With DFT (PBE), we obtain for MnP-type NiSi (Pnma, no. 62) a cell volume per atom of 12.3 Å3/atom. In experiments on it, the volume is 12.15 Å³/atom (diffraction).
With DFT (PBE), we obtain for InGa<sub>2</sub>Bi<sub>3</sub> (P3m1, no. 156) (-1.6% biaxial strain in the (0001) plane) a cell volume per atom of 34.8 Å3/atom.
With DFT (PBE), we obtain for LiTaF<sub>3</sub> (P6<sub>3</sub>/mmc, no. 194) (-2.4% uniaxial strain along [1-100]) a cell volume per atom of 18.0 Å3/atom.
Calculations on wurtzite GaN (P63mc) with WC yield a cell volume per atom of 11.5 Å3/atom. In experiments on it, the volume is 11.52 Å³/atom (diffraction).